Simulation summary

[r2SCAN+rVV10] CdNbO3Cl in Pnma: computed band gap = 4.1 eV
[HSE06] orthopyroxene ScLiGe₂O₆: computed band gap = 5.7 eV
[HSE06] RbSmSe4 in P4/nbm (remark: 4f levels left out): computed band gap = 1.3 eV
[HSE06] Pt₃ZnO₆ in Cmmm, no. 65: computed band gap = 1.2 eV
[HSE06] Ag₂NO₃Cl in Pnma, no. 62: computed band gap = 3.1 eV
[r2SCAN] RuSrSi₂ in P2₁/m, no. 11: computed band gap = 0.0 eV
[HSE06] NdCaNaF₆ in P3, no. 143 (remark: 4f levels left out): computed band gap = 9.8 eV
[r2SCAN] Mo₅Ta₇ in P4/mmm, no. 123: computed band gap = 0.0 eV
[HSE06] Ga₄HgSb₄Te in Cm, no. 8: computed band gap = 0.5 eV
[TASK] chalcopyrite CuAlSe2 in I-42d: computed band gap = 2.3 eV; vs experiment: band gap = 2.67 eV (chalcopyrite)
[PBEsol] ordered TiSb₀.₅P₀.₅ in P6₃/mmc, no. 194: computed band gap = 0.0 eV
[HSE06] Ga3AlN4 in Pm: computed band gap = 3.7 eV; vs experiment: Ga3AlN4 (alloy, P63mc): band gap = 3.95 eV (film, 106 nm, 300 K, spectroscopic ellipsometry)
[r2SCAN] CuEr₂Ge₄O₁₂ in P1̄, no. 2 (remark: 4f levels left out): computed band gap = 2.0 eV
[an optimally tuned hybrid with spin-orbit coupling] Sr3AlAs3 in Cmce: computed band gap = 1.8 eV
[HSE06] Al₃CoO₆ in R3, no. 146: computed band gap = 4.8 eV
[HSE06] Na₂Si₂S₅ in Cmcm, no. 63: computed band gap = 4.5 eV
[r2SCAN] Cu₅Si₂ in Cmcm, no. 63: computed band gap = 0.0 eV
[HSE06] PmS2 in P21/c (remark: 4f levels left out): computed band gap = 1.1 eV
[r2SCAN] Li₇SbO₆ in R3, no. 146: computed band gap = 4.6 eV
[HSE06] Lu₄Sr₃O₉ in R32, no. 155: computed band gap = 4.7 eV
[HSE06+D3] Na₂SiOS₂ in Cmc2₁, no. 36: computed band gap = 4.7 eV
[r2SCAN] Zr₄InTe₈ in R3̄m, no. 166: computed band gap = 0.0 eV
[r2SCAN+rVV10] GeSbTe3 in R-3: computed band gap = 0.3 eV
[HSE06] TmInB₂O₆ in R3̄, no. 148 (remark: 4f levels left out): computed band gap = 5.8 eV